Crystal, Symmetry, System, Functional, Volume [Å³/atom], measured
rhombohedral Lu6O12Ta, R-3, -, hybrid DFT (HSE06), 13, -
rhombohedral Al4Pt2Ru, R-3m, "ε_[0001] = +2%, uniaxial", PET-OMAD-S (machine-learned potential), 15, -
rocksalt PSn, -, -, DFT (LDA), 20, -
SnS2, R-3m, +1.6% biaxial strain in the (0001) plane, r²SCAN+D3(BJ), 23, -
defect chalcopyrite In2Te4Zn, -, -, DFT (LDA), 32, -
Ba2Sr2AsSbBr2, P2/m, -, r²SCAN+D3(BJ)-ATM, 38, -
MnZnO2, P-4m2, -, DFT (r2SCAN), 13, -
MnZn2CoSe4, P-42m, -, hybrid DFT (HSE06), 24, -
monoclinic Br4InNaTl2, P2/m, -, PET-MAD-S 1.6 (machine-learned potential), 34, -
trigonal K2S3SeTa2, P3m1, -, WC, 20, -
tetragonal Ca6Cd3In2Mg, I4mm, -, HSE03, 29, -
NaO, P63/mmc, -, hybrid DFT (HSE06), 12, NaO (P-62m): volume = 12.40 Å³/atom (diffraction)